Formula	Space group	Case	Theory	Result	experimental value
ScTiCu2	P4/mmm	-	PBE+D2	theoretical band gap 0.00 eV	-
pyrochlore Mn₂Y₂O₇	-	FM spin arrangement	DFT-PBEsol	lattice constant a 9.855 Å; density 5.548 g/cm³; mean distance to the nearest neighbour 1.967 Å	Mn2Y2O7 (Fd-3m): a = 9.901 Å (powder)